At the DFT-PBEsol level, InCu [P4/nmm] (on the lattice of TiCu) shows a D(E) averaged from about 0.2 eV below to about 0.2 eV above EF of 0.288 states/eV per atom, a Fermi velocity averaged over the Fermi surface of 9.831 10⁵ m/s, an orientationally averaged unscreened plasma frequency of 8.149 eV, a bare in-plane plasma frequency ωp,ab of 8.715 eV, a bare c-axis plasma frequency ωp,c of 6.880 eV and an orientationally averaged ρλ figure of merit of 8.715 10⁻¹⁶ Ω m².

According to r2SCAN+SOC, hexagonal YGa2 [P6/mmm, no. 191] has a D(E) averaged from about 0.2 eV below to about 0.2 eV above EF of 0.355 states/eV per atom and a Fermi velocity averaged over the Fermi surface of 6.871 10⁵ m/s.

At the vdW-DF2 level, rhombohedral ZrHfN2 [R-3m, no. 166] (lattice parameters set to ZrTiN2 values) shows a D(E) averaged from about 0.2 eV below to about 0.2 eV above EF of 0.286 states/eV per atom and a Fermi velocity averaged over the Fermi surface of 9.445 10⁵ m/s.

According to DFT (LDA), tetragonal Ti2CuIn [I4/mmm, no. 139] has a D(E) averaged from about 0.2 eV below to about 0.2 eV above EF of 1.244 states/eV per atom and a Fermi velocity averaged over the Fermi surface of 3.382 10⁵ m/s.

At the PBEsol+SOC level, B2 LuIr [Pm-3m, no. 221] (remark: doubtful: the k-mesh, or the interpolation on it, may be too coarse) shows a D(E) averaged from about 0.2 eV below to about 0.2 eV above EF of 0.181 states/eV per atom and a Fermi velocity averaged over the Fermi surface of 2.248 10⁵ m/s.

According to DFT-r2SCAN, trigonal VTa2C3 [P-3m1, no. 164] has a D(E) averaged from about 0.2 eV below to about 0.2 eV above EF of 0.401 states/eV per atom.

According to DFT (LDA), tetragonal TiAgIr2 [P4/mmm, no. 123] has a D(E) averaged from about 0.2 eV below to about 0.2 eV above EF of 0.763 states/eV per atom and a Fermi velocity averaged over the Fermi surface of 3.179 10⁵ m/s.

At the DFT-PBEsol level, rhombohedral LuPO3 [R-3c, no. 167] (lattice parameters set to LuBO3 values) shows a D(E) averaged from about 0.2 eV below to about 0.2 eV above EF of 0.655 states/eV per atom.

At the DFT-PBE level, Pb2Si [Fm-3m] shows a D(E) averaged from about 0.2 eV below to about 0.2 eV above EF of 0.402 states/eV per atom and a Fermi velocity averaged over the Fermi surface of 7.489 10⁵ m/s.

According to PBE+D3(BJ), MgAlSi [P4/nmm] (on the lattice of NaAlSi) has a D(E) averaged from about 0.2 eV below to about 0.2 eV above EF of 0.405 states/eV per atom.

According to DFT-PBE, Al (at 10 GPa) has a D(E) averaged from about 0.2 eV below to about 0.2 eV above EF of 0.356 states/eV per atom, a Fermi velocity averaged over the Fermi surface of 14.74 10⁵ m/s, a Hill shear modulus of 52.26 GPa, a polycrystalline Young's modulus (Hill) of 137.1 GPa, an elastic stiffness constant C11 of 178.5 GPa and an elastic stiffness constant C12 of 92.68 GPa. In the lab, Al (A1 (fcc), Fm-3m) at ambient pressure shows a shear modulus of 27.2 GPa (polycrystal). In the lab, Al (cubic, Fm-3m) at ambient pressure shows a C12 of 61.3 GPa (single crystal, 298 K). In the lab, Al (fcc, Fm-3m) at ambient pressure shows a Young's modulus of 68.9 GPa (298 K) and a C11 of 108 GPa (single crystal, 298 K).

According to DFT-r2SCAN, L12 ZrIr3 has a D(E) averaged from about 0.2 eV below to about 0.2 eV above EF of 0.644 states/eV per atom and a Fermi velocity averaged over the Fermi surface of 5.386 10⁵ m/s.

According to DFT-PBEsol, Os [P63/mmc] (at 1.5 GPa) has a D(E) averaged from about 0.2 eV below to about 0.2 eV above EF of 0.585 states/eV per atom, a Fermi velocity averaged over the Fermi surface of 8.042 10⁵ m/s, a Hill shear modulus of 286.6 GPa, a polycrystalline Young's modulus (Hill) of 707.1 GPa, an elastic stiffness constant C11 of 808.9 GPa and an elastic stiffness constant C12 of 249.3 GPa. In experiments on Os (P63/mmc) at ambient pressure, the shear modulus is 275.2 GPa (single crystal, Hill average of measured single-crystal constants), the C11 is 749.5 GPa (single crystal, 300 K) and the C12 is 229.9 GPa (single crystal, 300 K). In experiments on Os (hexagonal, P63/mmc) at ambient pressure, the Young's modulus is 620 GPa (298 K).

At the DFT-r2SCAN level, tetragonal RhPtAl2 [P4/mmm, no. 123] shows a D(E) averaged from about 0.2 eV below to about 0.2 eV above EF of 0.369 states/eV per atom and a Fermi velocity averaged over the Fermi surface of 6.170 10⁵ m/s.

At the DFT-r2SCAN level, α-Pt2Si (at 6 GPa) shows a D(E) averaged from about 0.2 eV below to about 0.2 eV above EF of 0.234 states/eV per atom and a Fermi velocity averaged over the Fermi surface of 11.11 10⁵ m/s.

At the DFT-r2SCAN level, gamma-TiAl [P4/mmm, no. 123] (uniaxially strained by +2% along [110], zero transverse strain) shows a D(E) averaged from about 0.2 eV below to about 0.2 eV above EF of 0.801 states/eV per atom, a Fermi velocity averaged over the Fermi surface of 4.080 10⁵ m/s, an orientationally averaged unscreened plasma frequency of 4.954 eV, an orientationally averaged ρλ figure of merit of 9.114 10⁻¹⁶ Ω m², a ΔE vs. the undeformed cell of 3.920 meV atom⁻¹ and a tension-positive uniaxial stress of 3.701 GPa.

At the WC level, cubic LaB6 [Pm-3m, no. 221] (at 2.5 GPa) shows a D(E) averaged from about 0.2 eV below to about 0.2 eV above EF of 0.128 states/eV per atom.

At the DFT-PBEsol level, ThCr2Si2-type ScCo2Si2 shows a D(E) averaged from about 0.2 eV below to about 0.2 eV above EF of 0.512 states/eV per atom, a Hill shear modulus of 96.50 GPa, a polycrystalline Young's modulus (Hill) of 243.7 GPa, an elastic stiffness constant C11 of 269.9 GPa, an elastic stiffness constant C12 of 124.9 GPa and an elastic stiffness constant C13 of 112.9 GPa.

At the r2SCAN+rVV10 level, delta-TiH2 shows a D(E) averaged from about 0.2 eV below to about 0.2 eV above EF of 0.543 states/eV per atom and a Fermi velocity averaged over the Fermi surface of 1.997 10⁵ m/s.

At the WC level, Heusler ScNi2Sn [Fm-3m, no. 225] shows a D(E) averaged from about 0.2 eV below to about 0.2 eV above EF of 0.636 states/eV per atom and a Fermi velocity averaged over the Fermi surface of 3.768 10⁵ m/s.

At the DFT-PBE level, rutile-type IrO2 ((001) in-plane biaxial strain of -2.4%) shows a D(E) averaged from about 0.2 eV below to about 0.2 eV above EF of 0.465 states/eV per atom, a ΔE vs. the undeformed cell of 18.44 meV atom⁻¹ and an avg. in-plane stress (+ = tension) of -12.00 GPa.

According to DFT-r2SCAN, hexagonal LuCdGe [P6_3/mmc, no. 194] (lattice parameters set to LuAuGe values) has a D(E) averaged from about 0.2 eV below to about 0.2 eV above EF of 0.373 states/eV per atom.

At the DFT-PBEsol level, Cu shows a D(E) averaged from about 0.2 eV below to about 0.2 eV above EF of 0.299 states/eV per atom, a Fermi velocity averaged over the Fermi surface of 10.85 10⁵ m/s, an orientationally averaged unscreened plasma frequency of 9.075 eV and an orientationally averaged ρλ figure of merit of 6.516 10⁻¹⁶ Ω m². When it is measured, the plasma energy is 9.3 eV (bulk, Drude parameter).

According to DFT-PBEsol, cubic Li2PtSb [F-43m, no. 216] has a D(E) averaged from about 0.2 eV below to about 0.2 eV above EF of 0.300 states/eV per atom, a Fermi velocity averaged over the Fermi surface of 8.374 10⁵ m/s, a Hill shear modulus of 33.11 GPa, a polycrystalline Young's modulus (Hill) of 88.48 GPa, an elastic stiffness constant C11 of 106.2 GPa and an elastic stiffness constant C12 of 81.85 GPa.